Computed values

With DFT-PBE, we obtain for GeBi2S2Te2 in Imm2, No. 44 a volume per atom of 31.0 Å³/atom. Calculations on alpha-GaPO4 in P3121 (at 16 GPa) with DFT-PBE yield a volume per atom of 10.5 Å³/atom. In the lab, GaPO4 (P3121) at ambient pressure shows a volume of 12.74 Å³/atom (293 K, diffraction). With Stillinger-Weber (force field), we obtain for CdZnS2 (cadmium zinc sulfide) in P3m1, No. 156 (uniaxial [0001] strain of +2%) a volume per atom of 22.4 Å³/atom. Calculations on Ni2Pt2GeSi3 in Pm (+0.8% uniaxial strain along [010]) with MACE-MPA-0 (machine-learned potential) yield a volume per atom of 14.2 Å³/atom.